HSE predicts that the (110) InIrZrMg surface in F-43m (4.6 Å thin film) has a calculated band gap of 0.0 eV.
PBEsol+D3(BJ) predicts that the (010) ordered CdS0.6Se0.4 surface in Imm2 (10.5 Å thin film) has an electron affinity (EA) of 4.4 eV.
GGA-PBEsol gives Zn2Ca2Sr in Cmmm a Debye temperature Θ_D from the average sound velocity of 221.4 K.
SevenNet-l3i5 (machine-learned potential) gives Y5SiSe5 in C2/m a bulk modulus B of 61 GPa.
OFR2 gives a 2D sheet of SnGaBiTe in R3m (2 monolayers) (remark: doubtful) an electron affinity (EA) of 3.9 eV.
LDA gives a neutral Te interstitial in TiMo3S6Te2 in P1 (24-atom cell) (remark: doubtful: the cells may differ in a second way, such as a distortion that only some of them made, so their differences needn't come from the stated change) a density of electronic states g(E) within roughly 0.4 eV on either side of the Fermi level of 0.354 states/eV per atom.
GGA-PBEsol predicts that Lu4YLa3O12 in Pm has an energy relative to the composition-weighted average of LaLuO3 and YLuO3 in their Pnma forms of 5.243 meV/atom.
GGA-PBEsol gives Ag4C4N4Te3S in Pm a ΔH_f of 0.4 eV per atom.
r²SCAN gives Mg substituting for Si in Co2AlSi2 in P-3m1 (25% Mg) a lattice parameter a of 3.937 Å, a cell length c of 4.761 Å, a mean dopant-site bond length (CN = 11) of 2.684 Å and a relative variation of the volume per atom of 6.196 %.
r²SCAN gives the neutral Sn_i defect in SnCdK2 in Cmcm (pure-element reservoirs, 32-atom supercell) an E_form of 1.1 eV.
r²SCAN gives the Sn_Ga defect in GaRu4Zr3 in R-3m (site fraction 1/4) an energy of substitution of 0.0 eV.
MVS gives In substituting for Pb (next to 6 Se) in Pb5S2Se3 in C2/m (1 in 15) (remark: doubtful: the moment doesn't fit the electron count, so bands are partly filled on this k-mesh) a calculated widest band gap in the vicinity of the Fermi level of 0.559 eV and a calculated HOMO-LUMO energy gap ΔE_HL of 0.000 eV.
r²SCAN gives Cl substituting for O (site 1 of 8) in Ti2TaNbO8 in Cm (1 in 32) (remark: doubtful: two programs disagree under PBEsol) an energy of substitution of 3.1 eV.
PET-OMat-S (machine-learned potential) gives the (001) Pt2Mo surface in Immm (16.5 Å thin film) a surface energy of 2.1 J m⁻².
MGGAC gives In5NP3Sb in Cm a density of electronic states g(E) within roughly 0.4 eV on either side of the Fermi level of 0.070 states/eV per atom.
HISS predicts that a 2D sheet of MoWTa2O11 in R3m (2 monolayers) has a calculated minimum vertical band gap of 4.885 eV.
r²SCAN-L gives the (001) ordered Mg0.5Hg0.5O surface in C2/c (10.7 Å thin film) an IP of 5.7 eV.
HISS predicts that the (010) CuNi3 surface in C2/m (6.2 Å thin film) (remark: doubtful: the run may have ended in a false, metastable or unconverged electronic or spin state) has a density of electronic states g(E) within roughly 0.2 eV on either side of the Fermi level of 0.203 states/eV per atom, a spin polarisation near the Fermi level of 13.94 % and a largest local magnetic moment (spin contribution) of 0.996 Bohr magnetons.
r²SCAN+SOC gives VIr3 in P63/mmc a V/N of 14 Å^3/atom. In the lab, VIr3 (Pm-3m) shows a volume of 13.83 Å³/atom (diffraction).
HSE gives the Zr_Sc defect (13-fold site) in Au2CoSc3 in P4/mmm (site fraction 1/12) a density of electronic states g(E) within roughly 0.4 eV on either side of the Fermi level of 0.476 states/eV per atom, a spin polarisation near the Fermi level of 7.41 % and a largest local magnetic moment (spin contribution) of 1.764 Bohr magnetons.
WC predicts that the Nb_Ta defect in Pd6VTa in P4/mmm (site fraction 1/4) (remark: doubtful: the average over energy may be far from the value at the Fermi level itself, and can even change the other way) has a spin polarisation near the Fermi level of 78.35 %.
r²SCAN predicts that the (110) ordered Hf0.5Ti0.5Se2 surface in Imma (5.2 Å thin film) has a surface energy of 0.4 J m⁻².
PBEsol+DMFT gives AlCoIrV in F-43m a calculated band gap of 0.0 eV.
r²SCAN gives Hf3TiNi2Si4 in Amm2 a V/N of 15 Å^3/atom.
SevenNet-0 (machine-learned potential) predicts that the (100) GaBa surface in I4/mmm (3.7 Å thin film) has a surface energy of 0.4 J m⁻².
GGA-PBEsol gives Ir substituting for Ni in a sheet of NiS2 (1 in 8) a work function Φ of 5.3 eV.
r²SCAN gives the (100) K3H2F surface in Immm (3.9 Å thin film) a calculated minimum vertical band gap of 3.613 eV.
optB88-vdW gives the neutral C_i defect in Sn5Ge6C in Cm (36-atom host supercell) a density of electronic states g(E) within roughly 0.4 eV on either side of the Fermi level of 0.122 states/eV per atom.
r²SCAN gives the Ga_Zn defect in Zn2Ni9Ta in P4/mmm (site fraction 1/8) a density of electronic states g(E) within roughly 0.4 eV on either side of the Fermi level of 0.647 states/eV per atom, a spin polarisation near the Fermi level of -46.32 %, a net magnetic moment of the simulation cell (spin only) of 8.221 Bohr magnetons and a largest local magnetic moment (spin contribution) of 0.490 Bohr magnetons.
r²SCAN gives F substituting for O in Sr2ZrMnO6 in Fm-3m (1 in 24) (remark: not the ground state) a lattice parameter a of 7.954 Å, a mean dopant-site bond length (CN = 2) of 2.081 Å and a relative variation of the volume per atom of 1.573 %.
LAK gives Cl substituting for Si in FeSi-type RuSi in P213 (1 in 16) (remark: doubtful: it includes the strain energy of another functional's geometry) an energy of substitution of 4.2 eV.
vdW-DF-C09 gives the neutral Vac_H defect in SrH2S2 in P-3m1 (pure-element reservoirs, 45-atom supercell) (remark: doubtful: it includes the strain energy of another functional's geometry) an E_form of 1.7 eV.